Simulation summary

* rock-salt LiBr (Fm-3m), at 10 GPa: DFT (LDA) theoretical smallest direct gap 5.878 eV; vs measured: LiBr (Fm-3m) at ambient pressure: band gap = 7.6 eV
* monoclinic Al2NbSbO8 (Cm, #8): r2SCAN+D3(BJ) theoretical smallest direct gap 3.970 eV
* tetragonal Ba2ZrTiO6 (P4mm, #99), +3% biaxial strain in the (001) plane, other dimensions held: B3LYP theoretical smallest direct gap 4.187 eV
* PbTiO3 (Pm-3m), on the lattice of PbZrO3: GW (G0W0 from PBE) theoretical smallest direct gap 2.718 eV
* 2H-SiC, -2% uniaxial strain along [1-100]: HSE06@PBE theoretical smallest direct gap 5.045 eV; vs measured: unstrained SiC (cubic, F-43m): smallest direct gap = 6.0 eV (300 K)
* SnO (Pmn21), +1.5% shear strain between [001] and [100]: DFT (LDA) theoretical smallest direct gap 1.863 eV; vs measured: unstrained SnO (P4/nmm): smallest direct gap = 2.27 eV
* tetragonal LaLuAl2O6 (I-42m, #121): DFT-PBEsol theoretical smallest direct gap 3.797 eV
* tetragonal InSe (I4/mcm, #140): DFT-PBE (remark: doubtful: the k-points may have missed a band edge, or a crossing of bands) theoretical smallest direct gap 0.420 eV; vs measured: InSe (hexagonal layered): smallest direct gap = 1.4 eV
* pyrite-type CdSe2: hybrid DFT (HSE06) theoretical smallest direct gap 1.603 eV
* tetragonal MgZn4O5 (I-4m2, #119): DFT (r2SCAN) theoretical smallest direct gap 1.548 eV; vs measured: Zn0.8Mg0.2O (alloy, Fm-3m): smallest direct gap = 4.73 eV (film, abstract says band gap)
* W3S5Se, free-standing 2D crystal, +2.25% uniaxial strain along a shortest lattice vector: GLLB-SC theoretical smallest direct gap 2.177 eV
* monoclinic Sn2SiGe3N8 (Cm, #8): HSE06@PBE theoretical smallest direct gap 2.336 eV
* CuAu-ordered AlGaAs2 (P-4m2, #115): revPBE+D3(BJ) theoretical smallest direct gap 0.947 eV
* trigonal TiSi3O8 (P3m1, #156): AM05 theoretical smallest direct gap 4.399 eV
* rutile HfO2, +1% uniaxial strain along [110]: GW (G0W0 from LDA) theoretical smallest direct gap 5.841 eV; vs measured: unstrained HfO2 (monoclinic, P21/c): smallest direct gap = 5.61 eV (powder, 300 K, diffuse reflectance)
* zinc-blende BeS (F-43m): DFT-PBEsol theoretical smallest direct gap 5.548 eV
* tetragonal PbZrO2Se (P4/mmm, #123), on the lattice of BaZrO2Se: DFT (LDA) theoretical smallest direct gap 1.182 eV
* orthorhombic GeSiO4 (C2221, #20), +2% uniaxial strain along [001]: DFT (r2SCAN) theoretical smallest direct gap 4.826 eV
* tetragonal CsKBrI (P4mm, #99), -2% biaxial strain in the (100) plane: HSE06@PBE theoretical smallest direct gap 5.008 eV
* 1T-SnSe2: rev-vdW-DF2 theoretical smallest direct gap 0.425 eV; vs measured: smallest direct gap = 1.62 eV (CdI2 type, single crystal, 300 K, forbidden direct transitions, optical absorption edge)
* tetragonal Ge2ZrHfO6 (P4/mmm, #123): HSE06@PBE theoretical smallest direct gap 2.757 eV
* monoclinic BiSbSeTe2 (Cm, #8), +4.5% biaxial strain in the (001) plane: HSE06@PBE theoretical smallest direct gap 0.633 eV
* monoclinic W2Mo2SSe7 (Cm, #8), -0.75% biaxial strain in the (100) plane: r2SCAN+rVV10 theoretical smallest direct gap 1.325 eV
* HgTlAlTe4 (I-4): DFT-PBEsol theoretical smallest direct gap 0.205 eV
* Hg2GeSe4 (I-4), +0.5% biaxial strain in the (100) plane: DFT (LDA) theoretical smallest direct gap 0.329 eV; vs measured: unstrained Hg2GeSe4 (I-4): optical gap = 1.17 eV (at an unstated temperature, by diffuse reflectance)
* trigonal BeZnSe2 (P3m1, #156), +3% shear strain between [1-100] and [0001]: HSE06@PBE theoretical smallest direct gap 3.326 eV
* ZrSe2 (I41/amd): hybrid DFT (HSE06) theoretical smallest direct gap 0.887 eV; vs measured: ZrSe2 (P-3m1): smallest direct gap = 1.61 eV
* rhombohedral LiAsO2 (R-3m, #166): PBE0@PBE theoretical smallest direct gap 3.314 eV
* S (P3121), +2.25% biaxial strain in the (0001) plane: HSE06@PBE theoretical smallest direct gap 3.288 eV
* BiSbTe3, free-standing 2D crystal, -3% biaxial strain in its plane: HSE06@PBE theoretical smallest direct gap 1.378 eV
* 3R-WS2 (R3m, #160), +1% uniaxial strain along [0001]: PBE+D3(BJ) theoretical smallest direct gap 1.941 eV; vs measured: unstrained WS2 (3R, R3m): smallest direct gap = 2.06 eV (77 K, A exciton transition energy, exciton binding not added)
* kyawthuite (BiSbO4) (C2/c, #15), +3.6% shear strain between [010] and [001]: HSE06@PBE theoretical smallest direct gap 4.418 eV